Computed values

We ran r²SCAN on La2 N4 Os1 (I4/mmm, tetragonal) and found that its average volume per atom is 14 Å³ per atom.
When B2 CsH is calculated with r²SCAN, the average volume per atom is 28 Å³ per atom. As measured, CsH (Fm-3m) has a volume of 32.40 Å³/atom (diffraction).
When Lu2BN (Cmcm) is calculated with GGA-PBE, the average volume per atom is 14 Å³ per atom.
We ran r²SCAN on Li5 Pt1 Sr1 (P4/mmm, tetragonal) and found that its average volume per atom is 22 Å³ per atom.
We ran r2SCAN+rVV10 on As2 Th1 (Pnma, orthorhombic) and found that its average volume per atom is 24 Å³ per atom. Experimentally, As2 Th1 (P4/nmm) has a volume of 23.86 Å³/atom (diffraction).
When IrSn4 (P3121) is calculated with r²SCAN, the average volume per atom is 23 Å³ per atom. Measurements on IrSn4 (I41/acd) find a volume of 22.66 Å³/atom (diffraction).
When Li1 Ni1 Pt2 Sn2 (Cmmm, orthorhombic) is calculated with r²SCAN, the average volume per atom is 19 Å³ per atom.
When I1 Lu1 O1 (Pmmn, orthorhombic) is calculated with r2SCAN+D4, the average volume per atom is 26 Å³ per atom. In the lab, I1 Lu1 O1 (P4/nmm) shows a volume of 22.80 Å³/atom (293 K, diffraction).
When Ba2 Cl6 Mg1 (I4/mmm, tetragonal) is calculated with r2SCAN+rVV10, the average volume per atom is 26 Å³ per atom.
When rocksalt LuBi is calculated with r²SCAN, the average volume per atom is 30 Å³ per atom.
We ran GGA-PBE on YBi3Te4 (Pm-3m) and found that its average volume per atom is 34 Å³ per atom.
We ran r2SCAN+D4 on I2 O5 (P21/c, monoclinic) and found that its average volume per atom is 15 Å³ per atom.
When Ba1 I3 K1 (R3c, rhombohedral) is calculated with r2SCAN+rVV10, the average volume per atom is 51 Å³ per atom.
We ran r²SCAN on MoB (I41/amd) and found that its average volume per atom is 10 Å³ per atom. Measurements on it find a volume of 10.23 Å³/atom (diffraction).
We ran r²SCAN on Sr3Mg3CuTl2 (P-62m) and found that its average volume per atom is 29 Å³ per atom.
When Ac4 Bi3 Po1 (Pm-3m, cubic) is calculated with r2SCAN+rVV10, the average volume per atom is 40 Å³ per atom.